Simulation summary

| Crystal | Symmetry | Case | lab value | Functional | Remark | Work function Φ [eV] |
|---|---|---|---|---|---|---|
| FeGa | Pm-3m | (110) surface, 8.1 Å film | - | LDA | - | 4.78 |
| niobium phosphide (NbP) | I41md | (100) surface plane, film thickness 5.0 Å | - | rev-vdW-DF2 | - | 4.71 |
| scandium niobium boride (ScNbB2) | Pmn21 | (100) surface plane, film thickness 9.5 Å | - | PBE | - | 3.51 |
| fluorite-type CoSi2 (111) | Fm-3m | film thickness 15.5 Å | CoSi2 (Fm-3m): work function 4.77 eV (photoemission in ultrahigh vacuum) | PBE | - | 5.09 |
| Ag2CuSn | P21/m | (010) surface, 9.1 Å film | - | r²SCAN | - | 4.53 |
| Br1 O1 V1 | - | atomically thin sheet | - | PBEsol | - | 4.93 |
| PtNiCuAl3 intermetallic | P4mm | (110) surface plane, film thickness 6.3 Å | - | r²SCAN | - | 4.75 |
| C2 N1 Ta1 Zr2 (001) | I4/mmm | film thickness 20.5 Å | - | PBEsol | - | 3.00 |
| titanium aluminum nitride (Ti2AlN) | P63/mmc | (11-20) surface plane, film thickness 4.5 Å | - | PBE | - | 3.69 |
| hcp Y | P63/mmc | (10-11) surface, 13.6 Å film | Y (hcp, P63/mmc): work function 3.1 eV (polycrystal) | vdW-DF-C09 | - | 2.46 |
| thorium palladium silicide (ThPd2Si2) | I4/mmm | (100) surface plane, film thickness 6.3 Å | - | LDA | - | 4.33 |
| B1 ZrN (110) | - | film thickness 4.9 Å | ZrN (Fm-3m): work function 3.9 eV | PBEsol | - | 3.22 |
| copper gallium telluride (CuGaTe2) | R-3m | (11-20) surface plane, film thickness 8.1 Å | - | PBE | - | 4.77 |
| ordered Hf0.5Ti0.5Si2 (001) | P2/c | film thickness 4.2 Å | - | PBE | doubtful | 3.65 |
| NiPdGe2 | Pmn21 | (100) surface, 7.1 Å film | - | PBE | - | 4.47 |
| LaCoSi | - | (100) film, about 8 Å thick (on the ordered crystal's own axes) | - | LDA | - | 3.26 |